First-principles data

| crystal | space group | case | method | result | experiment |
|---|---|---|---|---|---|
| β-Ga2O3 | C2/m | (100) surface | r²SCAN | E_surf 0.68 J/m² | - |
| Sb3O3(BO3) | P-1, #2 | - | HSE | computed band gap 4.57 eV | - |
| Cu6TiSi2S9 | Imm2, #44 | - | r2SCANh | computed band gap 1.33 eV | - |
| KTaSb2O6 | Pmm2, #25 | (1 2 0)-oriented surface | r²SCAN | E_surf 0.73 J/m² | - |
| Na4Al4Ge12Si7 | P-43n, #218 | - | r²SCAN | volumetric mass density 3.54 g/cm³; E_coh 3.65 eV/atom | - |
| NaPbLaTe3 | Imm2 | temperature: 600, bands: hse06, carriers: holes, doping: 19 | perturbation theory (r2SCAN) | electronic dielectric constant supplied to AMSET 9.3 | - |
| Na2SbAsSe4 | P-1, #2 | - | r2SCAN+rVV10 | B_0 20 GPa | - |
| NaAsSe2 | Cc, #9 | - | r2SCAN+rVV10 | average volume per atom 25.8 Å³ per atom | NaAsSe2 (Pc): volume = 25.47 Å³/atom (100 K, diffraction) |
| CdI2-type SiS2 | - | - | r2SCAN+rVV10 | total magnetic moment per atom 0.00 μB per atom | - |
| Fr2GeO3 | C2/m, #12 | (2 0 -1)-oriented surface | r²SCAN | E_surf 0.26 J/m² | - |
| RbLi2I2Br | Imm2 | - | DD-r2SCANH with spin-orbit coupling | computed band gap 6.49 eV | - |
| Pt4Hf3S14 | R-3, #148 | - | r2SCAN+rVV10 | average volume per atom 21.0 Å³ per atom | - |